First-principles data

When Ga₂GeMg in P4/mmm is calculated with PBEsol, the cell parameter a is 4.125 Å, the unit-cell parameter c is 4.232 Å, the ρ_calc is 5.450 g/cm³ and the average nearest-neighbor distance is 2.917 Å. When titanium dioxide in Pna2₁ (uniaxial strain ε = -1% along [010]) is calculated with PBEsol, the cell parameter a is 5.918 Å, the unit cell dimension b is 8.250 Å, the unit-cell parameter c is 5.918 Å, the ρ_calc is 1.836 g/cm³, the average nearest-neighbor distance is 1.804 Å and the minimum first-shell distance around O is 1.803 Å. In experiments on unstrained TiO2 (rutile, P42/mnm), the density is 4.24 g/cm³ (specific gravity). When OV₂ in P-3m1 is calculated with r2SCAN, the cell parameter a is 2.675 Å, the unit-cell parameter c is 5.030 Å, the ρ_calc is 6.280 g/cm³ and the average nearest-neighbor distance is 2.072 Å. When Al3P2As in P-4m2 (at 1 GPa) is calculated with r2SCAN, the cell parameter a is 3.904 Å, the unit-cell parameter c is 16.54 Å, the ρ_calc is 2.870 g/cm³, the average nearest-neighbor distance is 2.385 Å, the minimum first-shell distance around Al is 2.370 Å and the maximum first-shell bond length around aluminum is 2.428 Å. We ran r2SCAN+D3(BJ) on Ag₄SeTe in P4mm and found that its cell parameter a is 5.812 Å, its unit-cell parameter c is 4.416 Å, its ρ_calc is 7.101 g/cm³, its average nearest-neighbor distance is 2.587 Å and its average nearest-neighbor distance around Ag (CN = 6) is 2.815 Å. We ran r2SCAN on strontium mononitride in C2/m and found that its cell parameter a is 13.57 Å, its unit cell dimension b is 3.768 Å, its unit-cell parameter c is 6.731 Å, its ρ_calc is 3.936 g/cm³, its average nearest-neighbor distance is 2.229 Å and its lattice angle β of the conventional cell is 94.81 degrees. Experiment gives it a = 13.46, b = 3.81, c = 6.723 Å (diffraction, on the paper's own axes). When LaAlF6 in Fm-3m is calculated with HSE06, the cell parameter a is 8.279 Å, the ρ_calc is 3.276 g/cm³ and the average nearest-neighbor distance is 1.875 Å. We ran r2SCAN on AsB₄P₂Sb in Pmm2 (at 5 gigapascals) and found that its cell parameter a is 3.331 Å, its unit cell dimension b is 6.672 Å, its unit-cell parameter c is 4.742 Å, its ρ_calc is 4.757 g/cm³, its average nearest-neighbor distance is 2.008 Å and its minimum first-shell distance around P is 1.969 Å.